Calculated properties

Compound & Space group & System & Method & Remark & Result & expt. \\
\hline
ZrWAlC & P$\bar{6}$m2 & - & WC+SOC & - & calculated VBM–CBM gap 0.00 eV & - \\
CuAlTe$_{2}$ & P3m1 & at 6 gigapascals & B3LYP & - & calculated VBM–CBM gap 0.80 eV & CuAlTe2 (I-42d) at ambient pressure: band gap = 2.06 eV (approximate) \\
Ti$_{2}$Nb$_{3}$VN$_{6}$ & Cm & - & GGA-PBE & - & shortest N–neighbor distance in the first coordination shell 2.028 angstrom; longest N–X distance (X = first-shell neighbor) 2.260 angstrom & - \\
Cs$_{6}$OCl$_{4}$ & R$\bar{3}$c & - & SCAN & - & calculated VBM–CBM gap 2.28 eV & - \\
Ti3Hf3N8 & Imm2 & - & GGA-PBE & - & harmonic mean of the directional hole effective masses 0.718 m_0 & - \\
TlAlPAs & R3m & - & PET-OMAD-S (machine-learned potential) & - & V/N 24.9 Å3/atom & - \\
TaNbC2 & C2/m & - & PET-MAD-S 1.6 (machine-learned potential) & - & formation energy from the elements -0.72 eV per atom & - \\
monoclinic NaNiO$_{2}$ & - & - & LDA & - & near-Fermi-level density of states (DOS, window half-width ≈ 0.2 eV) 0.312 states/eV per atom; ⟨v$_{F}$⟩ 1.384 10⁵ m/s; spin polarization P close to the Fermi level 73.01 %; max. atomic spin moment m$_{s}$ 0.694 μB & ordered moment = 1 μB (monoclinic Jahn-Teller distorted layered structure, powder, for Ni, neutron diffraction) \\
Ca2TiZrO6 & P4/mmm & - & rigid-ion Morse (force field) & - & V/N 12.7 Å3/atom & - \\
HfW2CN2 & P3m1 & - & PET-OMat-S (machine-learned potential) & - & V/N 10.9 Å3/atom & - \\
InBr3 & - & sheet & HSE06@PBE & - & IP 8.16 eV & - \\
rock-salt SrS & Fm$\bar{3}$m & - & GGA-PBEsol & - & harmonic mean of the directional hole effective masses 0.503 m_0 & - \\
FeCo2MnNi4 & P-4m2 & - & LDA (VWN) & - & near-Fermi-level density of states (DOS, window half-width ≈ 0.2 eV) 1.119 states/eV per atom; spin polarization P close to the Fermi level -0.92 %; max. atomic spin moment m$_{s}$ 2.649 μB & - \\
wurtzite InN & P63mc & - & PW91 & doubtful & single-crystal elastic constant C44 45.64 GPa; ν$_{VRH}$ 0.309; Vickers hardness (empirical model) 7.577 GPa; polycrystalline P-wave velocity 5.295 km s⁻¹; transverse elastic wave velocity in the polycrystal 2.781 km s⁻¹; θ$_{D}$ from the mean sound velocity 363.8 K & nanoindentation hardness = 8.8 GPa (295 K, nanoindentation on the basal faces), Debye temperature = 660 K (calorimetric, fit over narrow temperature range, heat capacity Debye fit); InN (P63mc): C44 = 55 GPa (film, grazing-incidence inelastic x-ray scattering) \\
YMn12B6 & R-3m & - & GGA-PBE & - & max. atomic spin moment m$_{s}$ 1.590 μB & - \\
LaAl$_{2}$ & Cmmm & - & GGA-PBEsol & - & volumetric mass density 4.713 g/cc; mean distance to the closest neighbouring atom 2.941 angstrom; unit cell dimension a 4.465 angstrom; b-axis length 14.24 angstrom; c 4.275 angstrom; average of the 12 shortest interatomic distances from the Al site 3.150 angstrom & LaAl2 (Fd-3m): density = 4.74 g/cm³ (X-ray density) \\
WMoS4 & P-6m2 & +1% biaxial strain in the (0001) plane & r²SCAN+rVV10 & - & electron band mass 0.62 m_0 & - \\
Sn2Si3Ge5 & I-4m2 & -1.5% biaxial strain in the (100) plane & GFN1-xTB (tight binding) & - & strain energy E$_{s}$ 4.218 meV per atom; average of the two in-plane principal stresses (tension taken as positive) -1.729 GPa & - \\
Pt8GeSi7 & Pm & - & GGA-PBEsol & - & formation energy from the elements -0.71 eV per atom & - \\
SrBaMn$_{2}$O$_{5}$ & Pmmm & - & revPBE & - & near-Fermi-level density of states (DOS, window half-width ≈ 0.2 eV) 0.134 states/eV per atom; spin polarization P close to the Fermi level 35.89 %; max. atomic spin moment m$_{s}$ 3.193 μB & - \\
Ag$_{5}$CuSn$_{2}$ & Pmm2 & uniaxially strained by -1.2% along [100] & WC & - & near-Fermi-level density of states (DOS, window half-width ≈ 0.2 eV) 0.289 states/eV per atom & - \\
rock-salt TiC & Fm$\bar{3}$m & under biaxial strain of +3% in the (111) plane, other dimensions fixed & PET-OMat-S (machine-learned potential) & - & strain energy E$_{s}$ 30.86 meV per atom; average of the two in-plane principal stresses (tension taken as positive) 15.49 GPa & - \\
SrAl$_{2}$TiO$_{6}$ & P4/mmm & - & rigid-ion Morse (force field) & - & single-crystal elastic constant C11 207.1 GPa; single-crystal elastic constant C12 224.1 GPa; single-crystal elastic constant C13 131.5 GPa; single-crystal elastic constant C33 314.7 GPa; single-crystal elastic constant C44 36.09 GPa & - \\
TiPbCSn & P3m1 & at 4 gigapascals & RPBE & - & net spin moment 0.13 μB per atom & - \\
antifluorite Li$_{2}$Te & - & uniaxially strained by +2.25% along [001] & PBE0@PBE & - & calculated VBM–CBM gap 3.77 eV & - \\
W$_{3}$AlMo$_{2}$N$_{6}$ & Cm & applied [001]–[010] shear of +0.75% & GGA-PBE & - & near-Fermi-level density of states (DOS, window half-width ≈ 0.4 eV) 0.323 states/eV per atom; strain energy E$_{s}$ 0.379 meV per atom; shear stress 1.605 GPa & - \\
C15 ZrZn2 & Fd-3m & - & GGA-PBEsol & without LO-TO splitting & highest phonon wavenumber at q = 0 (without LO–TO splitting) 276 1/cm & - \\
Ge$_{2}$Au$_{2}$Te$_{5}$ & P$\bar{3}$m1 & using the Ge$_{2}$V$_{2}$Te$_{5}$ cell parameters & LDA & - & near-Fermi-level density of states (DOS, window half-width ≈ 0.2 eV) 0.458 states/eV per atom & - \\
ordered GaAs$_{0.25}$P$_{0.75}$ & P$\bar{4}$3m & - & PBE0@PBE & - & calculated VBM–CBM gap 2.58 eV & GaAs0.25P0.75 (alloy, F-43m): band gap = 2.12 eV (300 K, indirect, single-crystal epitaxial film, optical measurement) \\
CuCd$_{2}$ZnO$_{4}$ & P3m1 & - & GGA-PBEsol & - & volumetric mass density 6.317 g/cc; mean distance to the closest neighbouring atom 2.038 angstrom; unit cell dimension a 3.377 angstrom; c 11.12 angstrom; average of the 4 shortest interatomic distances from the Cu site 1.988 angstrom & - \\
LuCuO2 & R-3m & at 1.5 GPa & r²SCAN & - & calculated VBM–CBM gap 2.74 eV & - \\
MoWO6 & P4/mmm & - & r²SCAN & doubtful & harmonic mean of the directional hole effective masses 1.826 m_0 & - \\